Computed values

a HgZn₃₆Mn₂PtTe₄₀(0 1 0) slab (Pm, #6) was studied in RPBE (remark: relaxed again to a volume 9% larger than its try's), where its adsorption energy of H by RPBE equals -0.05 eV, its adsorption energy of CO by RPBE equals -1.06 eV and its adsorption energy of H less that of CO by RPBE equals 1.01 eV.
a Tm₃Ru₂(0 0 1) slab (I4/mmm, #139) was studied in r²SCAN, where its work function equals 2.8 eV.
RbCuHfSeS₂ (Cmcm, #63) was studied in r²SCAN, where its volume equals 24 Å³ per atom.
Within r2SCAN+rVV10, SrPb2Bi (P4/mmm) is found to have a magnetic moment of 0.0 μB per atom.
Within PBEsol, ScS (P6₃/mmc, #194) is found to have a formation energy of -2.0 eV per atom. In the lab, ScS (Fm-3m) shows a formation enthalpy of -413 kJ/mol (powder, 298 K, mass-loss Knudsen effusion).
HfTaSi (P6̄2m, #189) was studied in r²SCAN, where its bulk modulus equals 177 GPa.
Within derived from HSE06, and from the study of doping limits (r2SCAN, against HSE06's band edges), Mg₂Sn₃O₈ (P6₃mc, #186) is found to have a span between the two doping limits of 2.16 eV.
Within r2SCAN+rVV10, a HfTa₃(1 1 0) slab (Fm3̄m, #225) is found to have a work function of 4.7 eV.